First-principles data

At the PET-OMat-S (machine-learned potential) level, Si<sub>3</sub>CGe<sub>2</sub> (space group #156) (+2.25% biaxial strain in the (0001) plane, other dimensions held) shows an elastic strain energy of 10.85 meV/atom and a ⟨σ<sub>∥</sub>⟩ (tension positive) of 4.117 GPa.

At the TPSS level, Mg<sub>2</sub>H<sub>2</sub>SnO<sub>5</sub> (space group #44) shows a calculated minimum direct energy gap of 2.623 eV.

At the PET-OMat-S (machine-learned potential) level, Ta<sub>3</sub>Si<sub>3</sub>C<sub>5</sub> (space group #8) shows a bulk modulus B of 220 GPa.

At the PBE level, ZrCoBi (space group #216) (-1% uniaxial strain along [001]) shows a lowest optical-branch frequency at the BZ center (negative for an imaginary mode) of 170.2 cm^-1.

At the HSE06@PBE level, Ba2ZnS3 (space group Pnma) (-1.5% biaxial strain in the (001) plane) shows a calculated energy band gap of 3.00 eV. As measured, unstrained Ba2ZnS3 (Pnma) has a band gap of 3.18 eV (powder, optical absorption spectrum).

At the r2SCAN level, LiPdGa2 (space group Fm-3m) (at 5 GPa) shows a density of states N(E) averaged over approximately E<sub>F</sub> ± 0.2 eV of 0.203 states/eV per atom, a Fermi velocity averaged over the Fermi surface of 11.43 10⁵ m/s, a shear modulus (VRH average) of 37.20 GPa, a VRH Young's modulus of 101.2 GPa, a single-crystal elastic constant C11 of 133.4 GPa and a single-crystal elastic constant C12 of 114.3 GPa.

According to PBE0@PBE, Au3NbSe3S (space group R3m) has a calculated energy band gap of 1.88 eV.

According to PBEsol, CoTi<sub>2</sub> (space group #225) has a formation energy from the elements of -0.04 eV per atom.

At the CHGNet 0.3.0 (machine-learned potential) level, TaVO<sub>5</sub> (space group #65) shows a V/N of 17.8 A^3/atom. As measured, TaVO5 (Pnma) has a volume of 16.19 Å³/atom (diffraction).

According to PBE, ScMnSi (space group #189) (no spin) has a V/N of 14.9 A^3/atom.

At the r2SCAN+D4 level, LaAlO<sub>3</sub> (space group #74) (+3.6% biaxial strain in the (001) plane, other dimensions held) shows a calculated minimum direct energy gap of 4.355 eV. As measured, unstrained LaAlO3 (perovskite, R-3c) has a band gap of 5.6 eV.

At the PBE level, Ge<sub>3</sub>Si<sub>13</sub> (space group #8) (+0.8% biaxial strain in the (001) plane) shows an electron band mass of 0.28 m_e.

According to PBEsol, In<sub>5</sub>AlN<sub>6</sub> (space group #115) (+0.75% biaxial strain in the (001) plane) has an elastic strain energy of 0.637 meV/atom and a ⟨σ<sub>∥</sub>⟩ (tension positive) of 1.084 GPa.

At the PBE level, Sr<sub>2</sub>CP<sub>2</sub>Cl<sub>2</sub> (space group #12) (-2% biaxial strain in the (001) plane) shows a calculated energy band gap of 1.56 eV.

At the PET-MAD-S 1.6 (machine-learned potential) level, GaAlAsSb (space group #156) (-1.5% biaxial strain in the (0001) plane) shows an elastic strain energy of 4.661 meV/atom and a ⟨σ<sub>∥</sub>⟩ (tension positive) of -1.951 GPa.

At the PET-OMat-S (machine-learned potential) level, Mg<sub>2</sub>Zn<sub>3</sub>S<sub>4</sub>Se (space group #160) shows a lowest optical-branch frequency at the BZ center (negative for an imaginary mode) of 38.49 cm^-1.